First-principles data

Q: What does PBEsol give for a neutral Hf-site vacancy (site 2 of 2) in Hf6C5 (#12) (33-atom cell, C-rich)?
A: The defect formation energy is 5.57 eV.

Q: What does PBE give for an ordered Mg0.5Cd0.5S(110) slab (#123) (10.6 Å film) (remark: doubtful: it includes the strain energy of another functional's geometry)?
A: The surface energy is 0.26 J/m2.

Task: estimate the r2SCAN result for YInSc8Ga2N12 (#12).
Answer: mean distance from Y to its 6 nearest neighbours 2.304 Å and mean distance from In to its 6 nearest neighbours 2.268 Å

Task: estimate the PBEsol result for substitutional As on the Ge site in MnP-type PtGe (#62) (1 in 16).
Answer: density of states within about 0.4 eV of the Fermi level 0.297 states/eV per atom

Q: What does PBEsol give for a neutral Te-site vacancy (next to 1 In and 3 Li) in LiInTe2 (#156) (36-atom cell)?
A: The mean outward shift of the defect site's first shell of neighbours is -0.268 Å and the largest shift of a host atom is 0.665 Å.

Q: What does r2SCAN give for γ-Ge3N4 (Fd-3m)?
A: The volume is 9.9 Å³/atom.

Task: estimate the PBEsol result for an alpha-Ti(0001) slab (#194) (13.8 Å film).
Answer: mean distance to the nearest neighbour 2.747 Å, distance between the film's outermost nuclei 11.25 Å and shortest distance between two atoms 2.714 Å

Q: What does PBEsol give for a LiYS2(11-20) slab (#166) (5.8 Å film)?
A: The ionization energy is 4.45 eV.

Task: estimate the PET-OMAD-S (machine-learned potential) result for an ordered Ga0.2Al0.8P(11-20) slab (#160) (3.9 Å film).
Answer: surface energy 0.83 J/m2

Task: estimate the PBE result for ordered NiGe0.25Si0.75 (#6).
Answer: lattice constant a 5.206 Å, lattice constant b 3.412 Å and lattice constant c 5.673 Å

Task: estimate the vdW-DF-cx result for a (100) film of ordered Ga0.25Al0.75 (about 13 Å thick ({211} on the underlying cubic axes)).
Answer: density of states within about 0.2 eV of the Fermi level 0.416 states/eV per atom

Task: estimate the PBEsol result for the (11-20) surface of ThHg2 (P63/mmc) (7.2 Å film).
Answer: density of states within about 0.4 eV of the Fermi level 1.030 states/eV per atom

Task: estimate the LDA result for Nb2W2SSe7 (Pm) (remark: doubtful).
Answer: density of states within about 0.4 eV of the Fermi level 0.377 states/eV per atom

When SrCaSi (Pnma) is measured, the volume is 30.63 Å³/atom (diffraction).
Task: estimate the LDA result for SrCaSi (Pnma).
Answer: volume 28.1 Å³/atom

Task: estimate the PET-OMAD-S (machine-learned potential) result for ordered Hf0.25Zr0.25Ti0.5GeSi (#5).
Answer: bulk modulus 123 GPa

Experimentally, TaNO (P21/c) has a volume of 10.76 Å³/atom (diffraction).
Task: estimate the r2SCAN result for baddeleyite-type TaNO.
Answer: volume 10.7 Å³/atom

Q: What does PBEsol give for La2YH6F3 (#166)?
A: The mean electronic relative permittivity is 4.246.

Q: What does MACE-MPA-0+D3(BJ) (machine-learned potential) give for CdHgZn2SeS3 (Pm)?
A: The bulk modulus is 61 GPa.

Q: What does PBEsol give for Sr2CaPbO (P4/mmm)?
A: The volume is 25.4 Å³/atom.

Q: What does PET-MAD-S 1.6 (machine-learned potential) give for Li2GeSeS2 (#9)?
A: The volume is 21.4 Å³/atom.

Task: estimate the PBE result for a L12 Ag3Mg(111) slab (#221) (7.2 Å film) (remark: doubtful: the k-mesh, or the interpolation on it, may be too coarse).
Answer: surface energy 0.78 J/m2

Measurements on NaCl (Fm-3m) find a surface energy of 0.3 J/m² (experimental).
Q: What does PBE give for a NaCl(110) slab (14.1 Å film)?
A: The surface energy is 0.32 J/m2.

Q: What does r2SCAN give for substitutional Zr on the Ta site in TaSi2 (#151) (1 in 9)?
A: The lattice constant a is 4.805 Å, the lattice constant c is 6.591 Å, the mean distance from the doped site to its 10 nearest neighbours is 2.741 Å and the change in volume per atom is 1.431 %.

Q: What does PBEsol give for Sb substituting for Si in HfSiO4 (Cmmm) (1 in 4) (remark: doubtful)?
A: The net spin moment of the cell is 0.240 μB and the largest spin moment on one atom is 0.063 μB.